formula & space group & system & method & remark & result & observed \\
\hline
wurtzite GaAs & P63mc & -1.5% biaxial strain in the (0001) plane & PBEsol & - & E$_{strained}$ − E$_{unstrained}$ 5.596 meV atom⁻¹; average in-plane stress (tensile positive) -2.625 GPa & - \\
GeGa4Te7 & P-3m1 & - & LDA & - & N(E) within ~0.4 eV of E$_{F}$ 0.455 states/eV per atom & - \\
Al3 Ga1 N4 & Pmc2$_{1}$ & Pmc21 order with 33% unlike pairs & PBE & - & ΔE relative to the Pmc21 ordered structure (42% unlike pairs) 0.602 meV atom⁻¹ & - \\
Mg5 Pb1 S3 Se3 & Cm & at 2 GPa & r²SCAN & - & distance from selenium to the furthest atom in its first coordination sphere 2.851 angstrom; volume change -3.759 % & - \\
Ag1 Cu1 Sn1 & I4/mmm & +2% uniaxial strain along [110] & r²SCAN & - & volume per atom 19 Å^3/atom & - \\
Cd2 Se3 Te1 Zn2 & Pmm2 & - & PBEsol & doubtful & directional harmonic mean hole mass ⟨1/m$_{h}$*⟩⁻¹ 0.129 mₑ & - \\
nickel monosilicide (NiSi) & P4/mmm & - & LDA & - & volume per atom 11 Å^3/atom & NiSi (Pnma): volume = 12.10 Å³/atom (diffraction) \\
Co1 Ni1 Ru1 Si6 & Imm2 & - & LDA & - & N(E) within ~0.2 eV of E$_{F}$ 0.391 states/eV per atom & - \\
Ba2ZrTiO6 & Pmm2 & -2.25% biaxial strain in the (001) plane & AM05 & - & electron band mass 0.68 mₑ & - \\
Pd1 V3 Zn8 & P4/mmm & - & r²SCAN & not the ground state & magnetic moment per atom 0.4 μ_B/atom & - \\
double perovskite Sr₂CoReO₆ & - & - & PBE & not the ground state & volume per atom 12 Å^3/atom & volume = 12.30 Å³/atom (diffraction) \\
FePt & Imm2 & - & MACE-MPA-0 (machine-learned potential) & - & E$_{form}$ -0.2 eV/atom & FePt (P4/mmm): formation enthalpy = -45.9 kJ/mol (give or take 0.02) \\
Ca1 Cu2 Ge1 Se4 & I$\bar{4}$ & - & PBE+D3 & - & volume per atom 25 Å^3/atom & - \\
BaSnTi2O6 & Amm2 & - & SevenNet-l3i5+D3(BJ) (machine-learned potential) & - & volume per atom 13 Å^3/atom & - \\
Mo1 O8 Ta1 V2 & Cmmm & - & PBE & - & E$_{form}$ -2.4 eV/atom & - \\
LaYAl2O6 & P4/mmm & - & r²SCAN & - & electron band mass 0.51 mₑ & - \\